DFT results

1. MgZn5Se2Te4 in P3m1, #156, +1.2% biaxial strain in the (0001) plane: GGA-PBEsol reciprocal of the direction-averaged inverse hole effective mass 0.280 m₀, E_strain 2.185 meV atom⁻¹, average in-plane stress (tensile positive) 1.146 GPa
2. Co2PdPtNi5 in P-1, P-1 order with 100% unlike pairs: GGA-PBEsol (remark: doubtful: it relaxed to a cell whose proportions differ from the given one's by over 8%) V/N 11 Å^3/atom
3. B5PAs3Sb in R3m, #160, +1% biaxial strain in the (10-10) plane: HSE a 3.409 Å, unit-cell parameter c 42.21 Å, D_calc 5.029 g/cm3, average nearest-neighbor distance ⟨dNN⟩ 2.059 Å, shortest As–neighbor distance in the first coordination shell 2.053 Å, first-shell As bond distance (max.) 2.099 Å
4. Ni3Sb in P63/mmc, #194, at 5 GPa: LDA+SOC DOS near EF (about ±0.2 eV) 0.745 states/eV per atom
5. wurtzite InP in P63mc, -2.4% biaxial strain in the (10-10) plane, other dimensions held: HSE computed band gap 1.7 eV [experimental value: InP (P63mc): band gap 1.42 eV (nanostructure, 300 K, photoluminescence)]
6. Mn2Al in I4/mmm, #139: HSE V/N 11 Å^3/atom
7. SrV2O5 in Pmmn, #59: HSE magnetization M 0.0 Bohr magnetons per atom
8. Au2ZnGa3 in Pn-3m, #224: rSCAN (remark: doubtful) DOS near EF (about ±0.4 eV) 0.332 states/eV per atom
9. Sn4S6SeTe in P3m1, #156: r2SCAN+rVV10 DOS near EF (about ±0.4 eV) 0.149 states/eV per atom
10. HgZn5S5Se in P3m1: GGA-PBEsol V/N 21 Å^3/atom
11. Ta4Co3Ni in Amm2: EAM (force field) min. optical phonon freq. at Γ (imag. as negative) -55.83 cm-1
12. In2Ga4AlP7 in R3m, #160, at 3 GPa: HSE computed band gap 2.0 eV
13. Ta4Ru5Al in P4/mmm, #123: BEEF-vdW DOS near EF (about ±0.2 eV) 0.783 states/eV per atom
14. LaPdInGa2 in Imm2, #44, +4.5% biaxial strain in the (100) plane: r²SCAN first-shell In bond distance (max.) 2.825 Å, out-of-plane strain normal to (100) -3.910 %
15. Sc2TiO in P63/mmc, #194, -1% biaxial strain in the (0001) plane: WC DOS near EF (about ±0.2 eV) 0.888 states/eV per atom
16. Nb4Mo3Ni2 in P-3m1, #164, -2.25% uniaxial strain along [1-100]: HISS computed band gap 0.0 eV